## Au2PbPSb [Amm2, no. 38]
PBEsol results
volume per atom: 25.2 Å³ per atom

## orthorhombic NiSi [Pnma, no. 62], biaxially strained by -1.5% in the (100) plane
PET-OMAD-S (machine-learned potential) results
volume per atom: 11.7 Å³ per atom
experiment: unstrained NiSi (Pnma): volume 12.15 Å³/atom (diffraction)